Calculated properties

At the GGA-PBEsol level, WMoRu2Co4 in Amm2 (biaxially strained by +3% in the (001) plane) shows a lattice constant a of 4.263 Å, a lattice constant b of 5.337 Å, a lattice constant c of 8.800 Å, a density of 11.91 g/cm³, a mean distance to the nearest neighbour of 2.511 Å and a shortest distance from Co to its first shell of neighbours of 2.499 Å. According to GGA-PBEsol, a two-dimensional structure of CaZnCl4 has a lattice constant a of 3.763 Å, a lattice constant b of 6.574 Å, a mean distance to the nearest neighbour of 2.506 Å and a height between the outermost atoms of 2.833 Å. According to GGA-PBEsol, Ga2S2Te in I41md has a lattice constant a of 7.081 Å and a density of 4.317 g/cm³. At the PBE+D3(BJ) level, WSSe in P-3m1 shows a lattice constant a of 3.216 Å, a lattice constant c of 12.47 Å, a density of 8.769 g/cm³ and a mean distance to the nearest neighbour of 2.452 Å. At the GGA-PBEsol level, WMo2N3 in P63/mmc shows a lattice constant a of 2.833 Å, a lattice constant c of 17.02 Å, a density of 11.73 g/cm³, a mean distance to the nearest neighbour of 2.159 Å, a shortest distance from W to its first shell of neighbours of 2.161 Å and a longest distance from W to its first shell of neighbours of 2.161 Å. According to GGA-PBEsol, MnGa4 in Im-3m has a lattice constant a of 5.536 Å, a density of 6.535 g/cm³ and a mean distance to the nearest neighbour of 2.397 Å. In the lab, it shows a = 5.596 Å (cubic PtHg4 type, 300 K, powder X-ray diffraction). At the r2SCAN meta-GGA level, Ba4BiSb in I4mm (biaxially strained by -3% in the (001) plane) shows a lattice constant a of 5.121 Å, a lattice constant c of 19.42 Å, a density of 5.741 g/cm³, a mean distance to the nearest neighbour of 3.609 Å, a shortest distance from Sb to its first shell of neighbours of 3.594 Å and a longest distance from Sb to its first shell of neighbours of 3.727 Å. At the PBE+U level, Cu4Cr3NiO8 in C2/m shows a lattice constant a of 11.40 Å, a lattice constant b of 5.810 Å, a lattice constant c of 5.386 Å and a β of the conventional cell of 111.9 °.